Computed values

* AsSeCl (P2₁/m, monoclinic), two-dimensional (2D) nanosheet, number of layers: 1: DFT (LDA) VBM depth below vacuum 6.00 eV
* La3O8 (P-31m): DFT (r2SCAN) atomic volume 17.2 Å3/atom
* Ni₅Pt₂Co₂Mn₃ (Pm, monoclinic), neutral V_Mn defect (next to 2 Co, 9 Ni and 1 Pt), cell size N_atoms = 24: DFT-PBEsol electronic density of states near the Fermi level (within about 0.4 eV) 1.400 states/eV per atom, spin polarization near EF -0.39 %, cell spin magnetic moment 25.96 μ_B, highest spin magnetic moment among all atomic sites 2.931 μ_B
* SnGe₂N₄ (Fd3̄m, cubic), neutral V_Sn defect, 28 atoms per supercell, pure elements as reference: DFT (LDA) (remark: doubtful: it includes the strain energy of another functional's geometry) formation energy E_f 7.93 eV
* MnFe6CoB4 (Cmm2), neutral B vacancy (next to 2 B and 8 Fe), 36-atom cell: DFT-PBEsol electronic density of states near the Fermi level (within about 0.4 eV) 0.996 states/eV per atom, spin polarization near EF 8.39 %, cell spin magnetic moment 34.14 μ_B, highest spin magnetic moment among all atomic sites 1.972 μ_B
* Ni₂Pt₃Co₃ (Immm, orthorhombic): DFT-PBEsol magnetic moment 1.01 μB/atom
* UO2F2 (R-3m), sheet, 2 layers: r2SCAN+rVV10+SOC energy of cleavage 0.22 J m-2
* MgAg2Cu (I4/mmm): DFT-PBEsol (remark: without LO-TO splitting) top zone-centre optical mode 270 cm⁻¹
* B11 AgTi (P4/nmm, tetragonal), Cd_Ti defect, substitution level 1/16: DFT (r2SCAN) substitution energy 0.79 eV
* HfSe₅ (Cmcm, orthorhombic), neutral V_Se defect (6-fold site), cell size N_atoms = 36: rev-vdW-DF2 calculated maximum gap around the Fermi energy 0.556 eV, calculated electronic gap between occupied and empty levels 0.556 eV
* IrFeV₆ (Pm3̄, cubic), Co_Fe defect, substitution level 1/4: DFT-PBEsol substitution energy -0.04 eV
* α-MoB2 (P6/mmm), Sb substituting for Mo, 1 in 18: DFT-PBEsol electronic density of states near the Fermi level (within about 0.4 eV) 0.465 states/eV per atom
* Ni₂YSb₂, slab cut parallel to the (100) plane, roughly 9 angstroms thick, using the ordered phase's crystallographic axes, outermost nickel atoms replaced by iron: DFT (r2SCAN) magnetic moment 0.26 μB/atom
* PbCa₂ (Pnma, orthorhombic), neutral V_Ca defect (4-fold site), cell size N_atoms = 24: DFT (LDA) calculated electronic gap between occupied and empty levels 0.000 eV
* AgAu₅, slab cut parallel to the (101̄0) plane, ~9 Å thick ({11-20} of the parent hexagonal lattice), outermost Au replaced by Cu: DFT-PBEsol mean NN distance 2.528 Å, geometric thickness (center to center of the outermost atoms) 6.334 Å, distance from a substituted site to the nearest host atom in the film 2.507 Å
* SnS (100) surface (I4/m, tetragonal), 16.6 Å thick layer: hybrid DFT (HSE06) calculated minimum vertical band gap 2.189 eV; vs expt.: bulk SnS (alpha-SnS, orthorhombic Pnma): smallest direct gap = 1.3 eV (single crystal, 300 K, spectroscopic ellipsometry)
* Al₂Cr, slab cut parallel to the (001) plane, thickness ~12 Å, Mg replacing the outermost Al atoms: DFT (r2SCAN) (remark: doubtful) WF 4.16 eV
* AlRuMnNb (F4̄3m, cubic): DFT-PBEsol lattice constant a 6.036 Å, ρ 8.332 g cm⁻³, mean NN distance 2.614 Å, average distance from Al to its 8 nearest neighbors 2.614 Å
* Zn3Cd2HgTe6 (Cm): hybrid DFT (HSE06) atomic volume 32.1 Å3/atom
* SnAg₂BeTe₄ (I4̄2m, tetragonal), Hg_Ag defect, substitution level 1/8: r2SCAN+SOC (remark: doubtful: it includes the strain energy of another functional's geometry) substitution energy 0.08 eV
* LiLaSn2 (Cmcm), (100) surface, 11.3 Å film: hybrid DFT (HSE06) calculated Eg 0.00 eV
* Ir₃Mg (I4/mmm, tetragonal), neutral V_Mg defect, cell size N_atoms = 32: r2SCAN+SOC electronic density of states near the Fermi level (within about 0.4 eV) 0.726 states/eV per atom
* CdBa₂H₆ (I4/mmm, tetragonal), neutral V_H defect (12-fold site), cell size N_atoms = 45: AM05 cell spin magnetic moment 1 μ_B, highest spin magnetic moment among all atomic sites 0.181 μ_B
* Ga₂Si₂O₇ (110) surface (C2/m, monoclinic), 4.8 Å thick layer: DFT (r2SCAN) surface energy per unit area 0.67 J m-2
* GaInNSb (Pmn2₁, orthorhombic): hybrid DFT (HSE06) (remark: doubtful: it includes the strain energy of another functional's geometry) formation energy per atom 0.09 eV per atom
* CuRhMg₄ (I422, tetragonal): DFT (r2SCAN) lattice constant a 6.304 Å, lattice parameter c 5.396 Å, ρ 4.084 g cm⁻³, mean NN distance 2.688 Å, minimum nearest-neighbour distance 2.688 Å
* In₂AgNb (P4/mmm, tetragonal): DFT (r2SCAN) electronic density of states near the Fermi level (within about 0.4 eV) 0.320 states/eV per atom
* Y₂GeCl₂ (R3̄m, rhombohedral), neutral V_Cl defect, cell size N_atoms = 35: r2SCAN+D3(BJ) mean outward relaxation of the nearest neighbours around the defect 0.163 Å, maximum host-atom displacement 0.165 Å
* layered perovskite ZnK₂F₄: hybrid DFT (HSE06) formation energy per atom -2.74 eV per atom
* La₃SeO₃ (R3̄, rhombohedral), neutral Laᵢ defect, 28 atoms per supercell, pure elements as reference: DFT-PBEsol (remark: doubtful: the cell isn't fully relaxed) formation energy E_f 3.81 eV
* Ag16SiGe (C2/m): DFT-PBEsol GH 25.33 GPa, E_Hill 70.90 GPa, largest normal-mode wavenumber at the simulation cell's Brillouin-zone center 180.9 cm⁻¹, ΔH_mix relative to Ag₈Ge (I4/mmm) and Ag₈Si (I4/mmm) 0.271 meV atom⁻¹, polycrystalline Poisson's ratio ν (Hill average) 0.400, polycrystalline longitudinal sound velocity 3.856 km s⁻¹
* PdPt₅ (P4/mmm, tetragonal): DFT (r2SCAN) calculated Eg 0.00 eV